Formula; Space group; System; Method; Result; expt.
TaAg2Cu3; P4mm; -; DFT-PBEsol; lowest zone-center optical phonon frequency (negative if imaginary) 74.83 cm^-1; -
Zn6TiO8; Fm-3m; -0.75% uniaxial strain along [111]; DFT-PBEsol; volume per atom 10.3 Å³/atom; -
hcp rhenium; P63/mmc; -; PET-OMAD-S (machine-learned potential); volume per atom 14.6 Å³/atom; volume 14.71 Å³/atom (diffraction)
HfMo2TiN2; Pm; at the lattice parameters of HfZr2TiN2; DFT-HSE06; average DOS within approximately ±0.2 eV of the Fermi level 0.507 states/eV per atom; -
RbAlIn2I6; R3; -; HISS; lowest zone-center optical phonon frequency (negative if imaginary) 23.99 cm^-1; -
BaMgLi2V2O8; P-3; -; DFT-PBEsol; electron band mass 4.16 m0; -
LuNbS4; P2/c; -; DFT-HSE06; "density 5.194 g/cc; average nearest-neighbor distance 2.435 angstrom; cell length a 6.187 angstrom; b 6.552 angstrom; unit-cell parameter c 6.428 angstrom; cell angle beta (conventional cell) 103.6 deg"; -
ZrSnS2Te2; P3m1; +1.5% strain along [11-20], no Poisson relaxation; DFT (LDA); "average DOS within approximately ±0.2 eV of the Fermi level 0.229 states/eV per atom; strain energy Es 1.693 meV per atom; uniaxial tensile stress (negative in compression) 1.270 GPa"; -